First-principles data

orthorhombic titanium monosilicide (Cmmm), (100) slab, 5.4-Å-thick slab by r²SCAN+rVV10 -> D(E) averaged from about 0.2 eV below to about 0.2 eV above E_F 0.825 states/eV per atom
Ti3Rh5 (Pbam) by DFT (PBEsol) (remark: doubtful: the average over energy may be far from the value at the Fermi level itself, and can even change the other way) -> D(E) averaged from about 0.4 eV below to about 0.4 eV above E_F 0.541 states/eV per atom
Ni2Al5 (C2/m), (100) surface, 4.4 Å film by DFT (PBEsol) -> average distance from each atom to its closest neighbor 2.383 angstrom, slab thickness between the outermost nuclei 3.396 angstrom, shortest interatomic distance 2.285 angstrom
L10 PdPt (P4/mmm) by DFT (PBEsol) -> atomic volume 14.7 A^3/atom
ScInGaAlO6 (Cm) by hybrid DFT (HSE06) -> calculated E_gap 4.27 eV
rhombohedral LaLuCO (R3m), (11-20) slab, 7.1-Å-thick slab by DFT (PBEsol) -> average distance from each atom to its closest neighbor 2.226 angstrom, slab thickness between the outermost nuclei 5.694 angstrom, shortest interatomic distance 2.137 angstrom
FeI2, Ga substituting for Fe in a sheet, under +0.5% of biaxial strain in its plane, 25% Ga by DFT (PBE) (remark: not the ground state) -> workfunction 4.82 eV
monoclinic LiGeTaO5 (C2/c) by DFT (PBEsol) -> atomic volume 12.6 A^3/atom; vs experiment: volume 12.53 Å³/atom (293 K, diffraction)